crystal  symmetry  system  observed  functional  remark  result
layered hexagonal (held flat) Zn0.67Mg0.33O with Ca on 8.33% of the cation sites  -  stress-free, one quasi-random Zn28Mg16Ca4O48 cell  -  LDA  not checked against measurements  a-axis length 3.449 angstrom; c lattice parameter 4.324 angstrom
perovskite SrTiO3/SrZrO3 (001) superlattice  -  stacking 2/2, all stresses relaxed, Pmc2₁ structure, pc axes, a no longer than b  -  PBEsol  not checked against measurements  unit-cell dimension a 4.016 angstrom; unit-cell edge length b 4.016 angstrom; unit cell parameter c 3.974 angstrom; volume per f.u. 64.09 Å^3; mean octahedron–anion–octahedron bond angle 160.2 deg; greatest deviation of any interaxial angle from 90° 0.3 deg
wurtzite GaN co-doped with Be (25% of cation sites) and Zr (25% of cation sites)  -  fully relaxed Ga24Be12Zr12N48 supercell, one special quasi-random structure  -  r2SCAN+rVV10  not checked against measurements  a-axis length 3.232 angstrom; c lattice parameter 5.006 angstrom
SrF2  Fm-3m  CaF2-type  a = 5.78 Å  RPBE  -  unit cell dimension a 5.965 angstrom
Ruddlesden-Popper Sr5Ti4O13 with 4 Ba for Sr in 2 formula units  -  lowest arrangement found, stress-free, space group Fmm2, the ideal Ruddlesden-Popper cell's axes a ≤ b  -  PBEsol  not checked against measurements  unit-cell dimension a 3.935 angstrom; unit-cell edge length b 3.935 angstrom; unit cell parameter c 36.058 angstrom; volume per f.u. 279.23 Å^3; mean octahedron–anion–octahedron bond angle 176.6 deg
CoSi  P2_13  B20 structure  a = 4.438 Å (cubic chiral CoSi (B20))  r2SCAN  -  unit cell dimension a 4.380 angstrom
Pca21-phase HfO2 doped with 3.12% Al and 3.12% Y (cation-site basis) and containing 1.56% compensating O vacancies (O-site basis)  -  fully relaxed Hf30AlYO63 supercell, one special quasi-random structure  -  HSE06  not checked against measurements  a-axis length 5.256 angstrom; cell parameter b 5.041 angstrom; c lattice parameter 5.079 angstrom